Computed values

Q: What does PET-OMAD-S (machine-learned potential) give for LiPtIn2 [Fm-3m]?
A: The shear modulus (VRH average) is 27.57 GPa, the Hill-averaged Young's modulus is 75.36 GPa, the elastic tensor component C11 is 105.6 GPa, the elastic tensor component C12 is 88.54 GPa, the elastic tensor component C44 is 57.12 GPa and the isotropic Poisson ratio (VRH) is 0.367.

Q: What does EAM (force field) give for CoPd2Ni [Cm]?
A: The shear modulus (VRH average) is 51.71 GPa, the Hill-averaged Young's modulus is 141.1 GPa, the isotropic Poisson ratio (VRH) is 0.364, the polycrystalline longitudinal elastic wave velocity vl is 4.817 km s⁻¹, the speed of sound (shear waves, polycrystal) is 2.225 km s⁻¹ and the Debye temperature ΘD from the average sound velocity is 316.3 K.

Task: estimate the SevenNet-l3i5 (machine-learned potential) result for SnSi2Ge3 [I-4m2, No. 119].
Answer: shear modulus (VRH average) 28.08 GPa, Hill-averaged Young's modulus 73.98 GPa, elastic tensor component C11 110.5 GPa, elastic tensor component C12 44.55 GPa, elastic tensor component C13 50.47 GPa and elastic tensor component C33 95.45 GPa

Task: estimate the SevenNet-l3i5 (machine-learned potential) result for ThPtSn [F-43m].
Answer: shear modulus (VRH average) 24.72 GPa, Hill-averaged Young's modulus 68.45 GPa, elastic tensor component C11 141.3 GPa, elastic tensor component C12 77.83 GPa, elastic tensor component C44 20.89 GPa and isotropic Poisson ratio (VRH) 0.385

Measurements on NbP (I41md) find a C11 of 350 GPa (tetragonal non-centrosymmetric, single crystal, 77 K, ultrasound pulse-echo) and a C33 of 280 GPa (tetragonal, 1.8 K, ultrasound pulse-echo with density).
Task: estimate the DFT (PBEsol) result for NbP [I41md, No. 109].
Answer: shear modulus (VRH average) 108.2 GPa, Hill-averaged Young's modulus 275.6 GPa, elastic tensor component C11 345.9 GPa, elastic tensor component C12 168.3 GPa, elastic tensor component C13 139.0 GPa and elastic tensor component C33 264.7 GPa

In experiments on NbTiCN (alloy, Fm-3m), the Young's modulus is 460 GPa (sound velocity).
Task: estimate the MACE-MPA-0 (machine-learned potential) result for NbTiCN [P3m1, No. 156].
Answer: shear modulus (VRH average) 130.5 GPa, Hill-averaged Young's modulus 340.6 GPa, elastic tensor component C11 496.8 GPa, elastic tensor component C12 190.4 GPa, elastic tensor component C13 187.1 GPa and elastic tensor component C33 495.1 GPa

Task: estimate the MACE-MPA-0+D3(BJ) (machine-learned potential) result for Al2AsP [R3m, No. 160].
Answer: shear modulus (VRH average) 38.15 GPa, Hill-averaged Young's modulus 101.1 GPa, elastic tensor component C11 156.3 GPa, elastic tensor component C12 69.62 GPa, elastic tensor component C13 61.27 GPa and elastic tensor component C33 168.3 GPa

Q: What does PET-OMat-S (machine-learned potential) give for PdMn2 [P-3m1] (remark: not the ground state)?
A: The shear modulus (VRH average) is 60.36 GPa, the Hill-averaged Young's modulus is 143.8 GPa, the elastic tensor component C11 is 197.2 GPa, the elastic tensor component C12 is 62.64 GPa, the elastic tensor component C13 is -0.68 GPa and the elastic tensor component C33 is 188.6 GPa.

Q: What does PET-OMat-S+D3(BJ) (machine-learned potential) give for Hg2SSe [Cc, No. 9]?
A: The shear modulus (VRH average) is 12.89 GPa, the Hill-averaged Young's modulus is 35.58 GPa, the maximum zone-centre vibrational frequency of the computational cell is 261.8 cm^-1, the energy relative to the Pmc21 ordering is 2.029 meV per atom, the isotropic Poisson ratio (VRH) is 0.380 and the polycrystalline longitudinal elastic wave velocity vl is 2.948 km s⁻¹.

Task: estimate the PET-OMat-S (machine-learned potential) result for Fe5Mn3Pt2 [R-3m].
Answer: shear modulus (VRH average) 32.40 GPa, Hill-averaged Young's modulus 88.25 GPa, elastic tensor component C11 231.6 GPa, elastic tensor component C12 103.9 GPa, elastic tensor component C13 25.80 GPa and elastic tensor component C33 202.3 GPa

Q: What does PET-MAD-S 1.6 (machine-learned potential) give for TaWMo2N4 [P3m1]?
A: The shear modulus (VRH average) is 61.48 GPa, the Hill-averaged Young's modulus is 170.8 GPa, the elastic tensor component C11 is 311.5 GPa, the elastic tensor component C12 is 183.4 GPa, the elastic tensor component C13 is 208.3 GPa and the elastic tensor component C33 is 581.4 GPa.

Task: estimate the SevenNet-0 (machine-learned potential) result for TiSnSi2O8 [Immm, No. 71].
Answer: shear modulus (VRH average) 127.7 GPa and Hill-averaged Young's modulus 323.6 GPa

Q: What does PET-OMAD-S (machine-learned potential) give for luzonite-type Ga3InAs4?
A: The shear modulus (VRH average) is 32.52 GPa, the Hill-averaged Young's modulus is 82.47 GPa, the elastic tensor component C11 is 87.73 GPa, the elastic tensor component C12 is 45.06 GPa, the elastic tensor component C44 is 43.13 GPa and the isotropic Poisson ratio (VRH) is 0.268.

Q: What does Tersoff (force field) give for SiGe [Pmna]?
A: The shear modulus (VRH average) is 55.41 GPa and the Hill-averaged Young's modulus is 136.9 GPa.

Measurements on unstrained HgSe (F-43m) find a shear modulus of 14.8 GPa (isotropic average of measured elastic constants).
Task: estimate the DFT (PBE) result for wurtzite HgSe (on the lattice of CdSe) (remark: doubtful).
Answer: shear modulus (VRH average) 11.27 GPa, Hill-averaged Young's modulus 31.45 GPa, elastic tensor component C11 65.63 GPa, elastic tensor component C12 47.47 GPa, elastic tensor component C13 36.29 GPa and elastic tensor component C33 78.07 GPa

Task: estimate the PBE+D3(BJ) result for MgSnN2 [P3m1, No. 156] (remark: doubtful).
Answer: shear modulus (VRH average) 51.87 GPa, Hill-averaged Young's modulus 134.8 GPa, elastic tensor component C11 195.6 GPa, elastic tensor component C12 86.28 GPa, elastic tensor component C13 62.76 GPa and elastic tensor component C33 192.3 GPa